Calculated properties

According to DFT-PBEsol, trigonal HfSiC₂ in No. 156 (+2% uniaxial strain along [1-100]) has a mean transverse strain ε_trans of -0.629 %.
At the PBE+D2 level, C in Fd-3m (+0.8% uniaxial strain along [001]) shows a volume of 5.7 Å³ per atom. Experiment gives unstrained C (Fd-3m) a volume of 5.67 Å³/atom (diffraction).
According to DFT (LDA), B11 ZrAg in P4/nmm (at 9 GPa) has a density of states N(E) averaged over approximately E_F ± 0.2 eV of 0.530 states/eV per atom and an average electron speed at the Fermi level of 5.272 10⁵ m/s.
According to DFT (r2SCAN), VTaNb2C4 in I-4m2 (remark: without LO-TO splitting) has a highest-frequency Γ mode without LO–TO splitting of 673 1/cm.
At the HSE06@PBE level, cubic potassium metatantalate (+1% biaxial strain in the (001) plane) shows a calculated E_gap of 3.87 eV. As measured, unstrained KTaO3 (perovskite, Pm-3m) has a band gap of 3.6 eV.
According to DFT-PBEsol, RbLaSe2 in R-3m has a mass density of 4.809 g/cc, a mean nearest-neighbor separation of 3.115 Å, a cell length a of 4.410 Å, a length of lattice vector c of 23.51 Å and a mean distance d_avg of the 3 nearest atoms from the Se site of 3.003 Å. In experiments on it, a = 4.431, c = 23.71 Å (153 K, X-ray diffraction).
At the MACE-MPA-0 (machine-learned potential) level, beta-brass (CuZn) in Pm-3m (-1% biaxial strain in the (111) plane) shows a volume of 12.8 Å³ per atom. When unstrained CuZn (Pm-3m) is measured, the volume is 12.77 Å³/atom (diffraction).
According to revTPSS, tetragonal ordered AlP₀.₅Sb₀.₅ in No. 115 has a calculated E_gap of 0.64 eV.